{"formula": "gamma′-TiNi3", "xc": "r2SCAN", "heat of formation [eV/atom]": -0.5, "lab value": "TiNi3 (hexagonal, P63/mmc): formation enthalpy = -33.5 kcal/mol (298 K)"}
{"formula": "B11 TiAu", "sg": "P4/nmm", "xc": "vdW-DF3-opt2", "minimum optical phonon frequency ω_min at the Γ point (imaginary modes negative) [cm^-1]": 100.2}
{"formula": "BaAg2SnS2Se2", "sg": "C2, monoclinic", "case": "-1% biaxial strain in the (001) plane", "xc": "r2SCAN", "minimum optical phonon frequency ω_min at the Γ point (imaginary modes negative) [cm^-1]": 40.37}
{"formula": "AgSnSb", "sg": "F-43m", "case": "+1.5% uniaxial strain along [001]", "xc": "r2SCAN", "remark": "without LO-TO splitting", "highest-frequency Γ mode without LO–TO splitting [cm^-1]": 105}
{"formula": "ordered Mg0.5Cd0.5O", "sg": "R-3m, rhombohedral", "xc": "HSE06", "calculated band-gap energy [eV]": 2.9}
{"formula": "InAl2P3 (indium aluminum phosphide)", "sg": "P3m1, trigonal", "xc": "PET-OMAD-S (machine-learned potential)", "volume [A^3/atom]": 22}
{"formula": "PbAl4Sb4S", "sg": "R3m, rhombohedral", "xc": "WC", "calculated band-gap energy [eV]": 0.6}
{"formula": "K3AlP2 (potassium aluminum phosphide)", "sg": "Ibam, orthorhombic", "case": "+0.8% biaxial strain in the (001) plane", "xc": "DSH", "calculated band-gap energy [eV]": 2.0}
{"formula": "Cs2Ge2TeSeS4", "sg": "P1", "xc": "PBEsol", "transverse acoustic velocity v_T in polycrystalline form [km/s]": 1.185, "elastic Debye temperature θ_D [K]": 122.7}
{"formula": "HfNbCAl", "sg": "P63mc, hexagonal", "xc": "MACE-MPA-0 (machine-learned potential)", "minimum optical phonon frequency ω_min at the Γ point (imaginary modes negative) [cm^-1]": 58.52}
{"formula": "K3Ta2BiO9", "sg": "P-3m1", "xc": "HISS", "remark": "without LO-TO splitting", "highest-frequency Γ mode without LO–TO splitting [cm^-1]": 932}
{"formula": "intermetallic Ti2RhNi", "sg": "P4/mmm, tetragonal", "xc": "r2SCAN", "remark": "without LO-TO splitting", "highest-frequency Γ mode without LO–TO splitting [cm^-1]": 308}
{"formula": "InGaZnO4 (indium gallium zinc oxide)", "sg": "R3m, rhombohedral", "case": "+2% biaxial strain in the (0001) plane", "xc": "r2SCAN+D4", "calculated band-gap energy [eV]": 1.7, "lab value": "unstrained InGaZnO4 (phase not stated): band gap = 3.4 eV"}
{"formula": "ZnGeSe3", "sg": "R-3, rhombohedral", "xc": "MACE-MPA-0 (machine-learned potential)", "volume [A^3/atom]": 25}
{"formula": "Rb4HI3", "sg": "Pm-3m, cubic", "xc": "PBEsol", "volume [A^3/atom]": 46}
{"formula": "Ca4Cl3FAt4", "sg": "I-42m, tetragonal", "xc": "rVV10", "electron effective mass [mₑ]": 0.23}
{"formula": "Pb3Sn3Se4S2", "sg": "P1, triclinic", "xc": "LDA", "remark": "doubtful: the gap is so narrow that the bands may be inverted", "directional harmonic mean hole mass ⟨1/m_h*⟩⁻¹ [mₑ]": 0.240}
{"formula": "K3TeH", "sg": "Pm-3m", "xc": "PBEsol", "Hill-averaged shear modulus G_H [GPa]": 12.71, "E_VRH [GPa]": 30.47, "C11 [GPa]": 36.41, "C12 [GPa]": 7.11, "C44 [GPa]": 11.55}
{"formula": "ZrTi2SSe5", "sg": "Cm", "xc": "r2SCAN+rVV10", "volume [A^3/atom]": 23}
{"formula": "intermetallic FePt2Ni", "sg": "P4/mmm, tetragonal", "xc": "OFR2", "density of states within about 0.2 eV of the Fermi energy [states/eV per atom]": 0.772, "avg. Fermi velocity v_F [10⁵ m/s]": 3.667, "near-E_F spin polarization [%]": -53.73, "highest spin moment of any atom [μ_B]": 3.204}
{"formula": "KCrO2", "sg": "Cmcm", "xc": "PBEsol", "volume [A^3/atom]": 12, "lab value": "KCrO2 (R-3m): volume = 11.97 Å³/atom (diffraction)"}
{"formula": "TaTi3Si4 (tantalum titanium silicide)", "sg": "Pm, monoclinic", "xc": "SevenNet-l3i5 (machine-learned potential)", "volume [A^3/atom]": 15}
{"formula": "intermetallic PtIr2Cu3", "sg": "P-6m2, hexagonal", "case": "+1.5% biaxial strain in the (0001) plane", "xc": "HSE06", "density of states within about 0.2 eV of the Fermi energy [states/eV per atom]": 0.629, "energy relative to the unstrained structure [meV atom⁻¹]": 10.12, "average in-plane stress (σ_xx + σ_yy)/2 (tensile > 0) [GPa]": 7.444}
{"formula": "PbPtO4", "sg": "I41md", "xc": "HSE06", "calculated band-gap energy [eV]": 2.0}
{"formula": "ThOsH6 (thorium osmium hydride)", "sg": "R-3m, rhombohedral", "xc": "r2SCAN", "volume [A^3/atom]": 9}
{"formula": "BeSe (beryllium selenide)", "sg": "P-3m1, trigonal", "xc": "optB86b-vdW", "remark": "without LO-TO splitting", "highest-frequency Γ mode without LO–TO splitting [cm^-1]": 501, "lab value": "BeSe (F-43m): highest zone-centre phonon = 501 cm⁻¹ (film, Raman scattering)"}
{"formula": "intermetallic MgCu4In", "sg": "F-43m, cubic", "xc": "PET-OMAD-S (machine-learned potential)", "Hill-averaged shear modulus G_H [GPa]": 44.11, "E_VRH [GPa]": 115.8, "C11 [GPa]": 148.1, "C12 [GPa]": 79.93, "C44 [GPa]": 52.41, "Poisson's ratio (Voigt–Reuss–Hill average)": 0.312}
{"formula": "Ge3Si2", "sg": "I41/amd", "xc": "PBEsol", "volume [A^3/atom]": 22}
{"formula": "Ga4AlP2Bi2Sb", "sg": "Cm, monoclinic", "xc": "PBEsol", "highest zone-center phonon frequency of the computed cell [cm^-1]": 397.6, "mixing enthalpy with respect to Cm Ga4AlP2Sb3 and Cm Ga4AlP2Bi3 [meV atom⁻¹]": 3.475}
{"formula": "BaMg2S3 (barium magnesium sulfide)", "sg": "Immm, orthorhombic", "xc": "HSEsol", "calculated lowest direct bandgap [eV]": 3.211}
{"formula": "Nb6C3N2", "sg": "C2/m, monoclinic", "xc": "vdW-DF2", "volume [A^3/atom]": 13}
{"formula": "L12 Cu3Al", "sg": "Pm-3m", "xc": "rMS-RPBEl", "volume [A^3/atom]": 12}